Computed values

Ca2LaSc (space group P4mm) by PBEsol => bulk modulus 25 GPa
ScAu4In (space group Cmmm) by PBEsol => bulk modulus 136 GPa
CdHg2ZnTe3S (space group Pm) by PBEsol => bulk modulus 46 GPa
SrAu2Zn2 (space group I4/mmm) by PBEsol => bulk modulus 75 GPa
CuIn2PSe2 (space group I-4m2) by BLYP+SOC => bulk modulus 45 GPa
ZnSe, P = 2 GPa by AFQMC => bulk modulus 82 GPa; vs measured: ZnSe (F-43m) at ambient pressure: bulk modulus 62.4 GPa
ordered HgS0.25Te0.75 (space group R3m) by Stillinger-Weber (force field) => bulk modulus 47 GPa
SrPdSb (space group P-6m2) by MACE-MPA-0 (machine-learned potential) => bulk modulus 49 GPa
CsPN2 (space group Fd-3m) by r²SCAN => bulk modulus 180 GPa
ZrWFe2 (space group P4/mmm) by PET-OMat-S (machine-learned potential) => bulk modulus 191 GPa
K3EuBi2S6 (space group C2/m) by PBEsol => bulk modulus 41 GPa
HgZnSe2 (space group Pmc21) by LDA => bulk modulus 63 GPa
CsPS2 (space group R-3m) by MACE-MPA-0 (machine-learned potential) => bulk modulus 37 GPa
Cs2Ag2TiTe4 (space group C222) by MACE-MPA-0 (machine-learned potential) => bulk modulus 14 GPa
GaAl4N5 (space group Immm) by PBEsol => bulk modulus 258 GPa
BiSb7 (space group R3m) by HSE06 => bulk modulus 36 GPa
YMoSi (space group P4/nmm) by SevenNet-l3i5 (machine-learned potential) => bulk modulus 84 GPa
Ru2CuAg (space group Pmmm) by PET-OMAD-S (machine-learned potential) => bulk modulus 196 GPa
Li2SnI6 (space group R-3) by rVV10 => bulk modulus 17 GPa
BaEu4Cd (space group P4/mmm) by PBEsol => bulk modulus 18 GPa
MgTaPt2 (space group P4/mmm) by HSE06 => bulk modulus 176 GPa
Ba2ZnAu (space group P3m1) by PBEsol => bulk modulus 16 GPa
CsYCdCl6 (space group P312) by PBEsol => bulk modulus 15 GPa
AgHgInS3 (space group Cm) by PBEsol => bulk modulus 61 GPa